Crystal	Symmetry	System	Functional	Remark	Result	lab value
Mg6O5Se	C2/m	-	r2SCAN	-	shear modulus (Hill average) 72.78 GPa; Young's modulus (Hill average) 183.8 GPa; Poisson's ratio (Hill average) 0.263; longitudinal speed of sound in a polycrystal 7.731 km/s; transverse speed of sound in a polycrystal 4.384 km/s	-
BaZnC2O6	R-3m	-	MACE-MPA-0 (machine-learned potential)	-	shear modulus (Hill average) 25.09 GPa; Young's modulus (Hill average) 67.65 GPa; elastic constant C11 161.3 GPa; elastic constant C12 77.13 GPa; elastic constant C13 39.96 GPa; elastic constant C33 83.83 GPa	-
Co8NiAg	P3m1	-	SevenNet-0 (machine-learned potential)	-	shear modulus (Hill average) 59.59 GPa; Young's modulus (Hill average) 161.9 GPa; elastic constant C11 326.0 GPa; elastic constant C12 214.9 GPa; elastic constant C13 93.50 GPa; elastic constant C33 293.3 GPa	-
SrLa2Se2F4	I4/mmm	on the lattice of SrLa2S2F4	PBEsol	-	shear modulus (Hill average) 50.57 GPa; Young's modulus (Hill average) 131.6 GPa; elastic constant C11 176.3 GPa; elastic constant C12 76.67 GPa; elastic constant C13 83.96 GPa	-
Mg2Hg2STe3	R3m	-	SevenNet-l3i5 (machine-learned potential)	-	shear modulus (Hill average) 12.46 GPa; Young's modulus (Hill average) 33.26 GPa; elastic constant C11 54.14 GPa; elastic constant C12 26.34 GPa; elastic constant C13 21.30 GPa; elastic constant C33 56.63 GPa	-
SrCuSb	P4/nmm	-	PBEsol	doubtful: differences from other cells or methods may come from unequal k-meshes, smearings or other settings	shear modulus (Hill average) 28.71 GPa; Young's modulus (Hill average) 72.54 GPa; elastic constant C11 94.04 GPa; elastic constant C12 26.73 GPa; elastic constant C13 34.27 GPa; elastic constant C33 81.33 GPa	SrCuSb (P63/mmc): shear modulus 35 GPa (polycrystal, 99% dense, 295 K, sing-around ultrasonics), Young's modulus 85 GPa (polycrystal, 99% dense, 295 K, sing-around ultrasonics)
MgLi2GeS4	I-42m	-	MACE-MPA-0 (machine-learned potential)	-	shear modulus (Hill average) 18.70 GPa; Young's modulus (Hill average) 48.32 GPa; elastic constant C11 59.80 GPa; elastic constant C12 37.60 GPa; elastic constant C13 28.66 GPa; elastic constant C33 45.78 GPa	-
A15 niobium metal	-	-	SevenNet-l3i5 (machine-learned potential)	-	shear modulus (Hill average) 14.40 GPa; Young's modulus (Hill average) 41.92 GPa; elastic constant C11 169.9 GPa; elastic constant C12 152.2 GPa; elastic constant C44 19.93 GPa; Poisson's ratio (Hill average) 0.456	Nb (Im-3m): Poisson's ratio 0.39 (298 K); Nb (bcc, Im-3m): shear modulus 37.5 GPa (polycrystal, 298 K), Young's modulus 105 GPa (298 K)
Ba5Sn	P4/mmm	on the lattice of Ba5Ga	PET-OMat-S (machine-learned potential)	-	shear modulus (Hill average) 7.57 GPa; Young's modulus (Hill average) 18.63 GPa; elastic constant C11 26.74 GPa; elastic constant C12 3.42 GPa; elastic constant C13 7.49 GPa; elastic constant C33 15.13 GPa	-
cubic gallium antimonide	-	-	PET-MAD-S 1.6 (machine-learned potential)	-	shear modulus (Hill average) 28.52 GPa; Young's modulus (Hill average) 71.58 GPa; energy relative to the wurtzite structure -11.87 meV/atom; Poisson's ratio (Hill average) 0.255; Vickers hardness (empirical estimate) 4.307 GPa; longitudinal speed of sound in a polycrystal 3.970 km/s	shear modulus 34.2 GPa (isotropic average of measured elastic constants), Young's modulus 76 GPa (sphalerite), Poisson's ratio 0.3 (sphalerite), Knoop hardness 448 kgf/mm², or 4.39 GPa (zincblende, 300 K), longitudinal speed of sound 4.3 km/s
Ag5Cu4	I4/mmm	-	EAM (force field)	-	shear modulus (Hill average) 28.98 GPa; Young's modulus (Hill average) 80.15 GPa; elastic constant C11 146.7 GPa; elastic constant C12 81.61 GPa; elastic constant C13 111.2 GPa; elastic constant C33 130.0 GPa	-
Hg3ZnSe2Te2	Pmm2	-	PBEsol	-	shear modulus (Hill average) 15.93 GPa; Young's modulus (Hill average) 43.06 GPa; Poisson's ratio (Hill average) 0.351; longitudinal speed of sound in a polycrystal 3.040 km/s; transverse speed of sound in a polycrystal 1.456 km/s; elastic Debye temperature 157.2 K	-
Co4Ga	I4/m	-	PBEsol	-	shear modulus (Hill average) 79.35 GPa; Young's modulus (Hill average) 211.5 GPa; elastic constant C11 300.6 GPa; elastic constant C12 154.2 GPa; elastic constant C13 179.4 GPa; elastic constant C33 267.1 GPa	-
LaMnSiN	P4/nmm	-	r2SCAN	doubtful	shear modulus (Hill average) 65.62 GPa; Young's modulus (Hill average) 164.9 GPa; elastic constant C11 157.8 GPa; elastic constant C12 82.05 GPa; elastic constant C13 75.98 GPa; elastic constant C33 248.8 GPa	-
NiPtAgCuAl4	Pmm2	-	EAM (force field)	-	shear modulus (Hill average) 40.74 GPa; Young's modulus (Hill average) 107.5 GPa; Poisson's ratio (Hill average) 0.320; longitudinal speed of sound in a polycrystal 4.552 km/s; transverse speed of sound in a polycrystal 2.344 km/s; elastic Debye temperature 317.4 K	-
Mg2ZnCdO4	P-1	-	SevenNet-0 (machine-learned potential)	-	shear modulus (Hill average) 56.96 GPa; Young's modulus (Hill average) 151.3 GPa; highest zone-centre vibration of the computed cell 521.0 cm⁻¹; energy relative to the C2/m order 0.378 meV/atom; Poisson's ratio (Hill average) 0.328; longitudinal speed of sound in a polycrystal 6.327 km/s	-
InGaAlSb3	I4mm	-	PET-MAD-S 1.6 (machine-learned potential)	-	shear modulus (Hill average) 26.17 GPa; Young's modulus (Hill average) 67.48 GPa; elastic constant C11 96.07 GPa; elastic constant C12 62.39 GPa; elastic constant C13 23.32 GPa; elastic constant C33 82.33 GPa	-
Ni4Sn3Sb	C2/c	-	SevenNet-l3i5 (machine-learned potential)	-	shear modulus (Hill average) 33.62 GPa; Young's modulus (Hill average) 91.87 GPa; highest zone-centre vibration of the computed cell 255.8 cm⁻¹; energy relative to the Pmm2 order -4.466 meV/atom; Poisson's ratio (Hill average) 0.366; longitudinal speed of sound in a polycrystal 4.331 km/s	-
MgHf2C	R3m	-	SevenNet-0 (machine-learned potential)	-	shear modulus (Hill average) 33.38 GPa; Young's modulus (Hill average) 89.18 GPa; elastic constant C11 170.0 GPa; elastic constant C12 66.48 GPa; elastic constant C13 55.31 GPa; elastic constant C33 130.4 GPa	-
Ba2Ni2Al	Immm	-	MACE-MPA-0 (machine-learned potential)	-	shear modulus (Hill average) 11.66 GPa; Young's modulus (Hill average) 30.39 GPa; Poisson's ratio (Hill average) 0.304; longitudinal speed of sound in a polycrystal 2.835 km/s; transverse speed of sound in a polycrystal 1.506 km/s; elastic Debye temperature 166.8 K	-
Ta3W2Mo4	P-3m1	-	MACE-MPA-0 (machine-learned potential)	-	shear modulus (Hill average) 112.2 GPa; Young's modulus (Hill average) 301.4 GPa; elastic constant C11 460.3 GPa; elastic constant C12 237.4 GPa; elastic constant C13 261.7 GPa; elastic constant C33 437.6 GPa	-
BaRh3Zn2	P6/mmm	-	PET-OMat-S (machine-learned potential)	-	shear modulus (Hill average) 45.82 GPa; Young's modulus (Hill average) 119.9 GPa; elastic constant C11 157.7 GPa; elastic constant C12 77.38 GPa; elastic constant C13 71.55 GPa; elastic constant C33 182.7 GPa	-
Hg3S2Se	P-4m2	-	Stillinger-Weber (force field)	-	shear modulus (Hill average) 22.13 GPa; Young's modulus (Hill average) 59.35 GPa; elastic constant C11 94.71 GPa; elastic constant C12 40.96 GPa; elastic constant C13 51.08 GPa; elastic constant C33 84.09 GPa	-
copper antimony ditelluride	Cmmm	-	PET-MAD-S 1.6 (machine-learned potential)	-	shear modulus (Hill average) 30.62 GPa; Young's modulus (Hill average) 78.41 GPa; Poisson's ratio (Hill average) 0.280; longitudinal speed of sound in a polycrystal 3.749 km/s; transverse speed of sound in a polycrystal 2.071 km/s; elastic Debye temperature 233.1 K	CuSbTe2 (phase not stated): Debye temperature 175 K
HfSn3S7Se	R3m	-	MACE-MPA-0 (machine-learned potential)	-	shear modulus (Hill average) 22.09 GPa; Young's modulus (Hill average) 55.05 GPa; elastic constant C11 73.34 GPa; elastic constant C12 22.42 GPa; elastic constant C13 15.65 GPa; elastic constant C33 71.70 GPa	-
Fe2Co3Ni4	C2/m	-	SevenNet-0 (machine-learned potential)	-	shear modulus (Hill average) 48.71 GPa; Young's modulus (Hill average) 131.4 GPa; Poisson's ratio (Hill average) 0.349; longitudinal speed of sound in a polycrystal 4.893 km/s; transverse speed of sound in a polycrystal 2.358 km/s; elastic Debye temperature 354.6 K	-
Ag2AuGaF6	C2/m	-	r2SCAN	-	shear modulus (Hill average) 17.79 GPa; Young's modulus (Hill average) 48.43 GPa; Poisson's ratio (Hill average) 0.361; longitudinal speed of sound in a polycrystal 3.395 km/s; transverse speed of sound in a polycrystal 1.583 km/s	-
OsNi12Ga3	P4/mmm	-	MACE-MPA-0 (machine-learned potential)	-	shear modulus (Hill average) 84.45 GPa; Young's modulus (Hill average) 220.4 GPa; elastic constant C11 258.0 GPa; elastic constant C12 156.2 GPa; elastic constant C13 153.2 GPa; elastic constant C33 255.0 GPa	-
CdZn5S5Se	P3m1	-	PET-OMAD-S (machine-learned potential)	-	shear modulus (Hill average) 28.84 GPa; Young's modulus (Hill average) 76.08 GPa; elastic constant C11 108.8 GPa; elastic constant C12 53.18 GPa; elastic constant C13 42.64 GPa; elastic constant C33 136.1 GPa	-
ordered Sr0.5Ca0.5O	P-3m1	-	rigid-ion Morse (force field)	-	shear modulus (Hill average) 46.19 GPa; Young's modulus (Hill average) 118.5 GPa; elastic constant C11 139.2 GPa; elastic constant C12 65.84 GPa; elastic constant C13 46.20 GPa; elastic constant C33 232.0 GPa	-
H5NCl2	Imm2	-	rev-vdW-DF2	-	shear modulus (Hill average) 5.35 GPa; Young's modulus (Hill average) 14.41 GPa; Poisson's ratio (Hill average) 0.348	-
CuAsN2	I-42d	-	r2SCAN	-	shear modulus (Hill average) 72.98 GPa; Young's modulus (Hill average) 191.7 GPa; elastic constant C11 227.9 GPa; elastic constant C12 138.8 GPa; elastic constant C13 140.7 GPa; elastic constant C33 247.4 GPa	-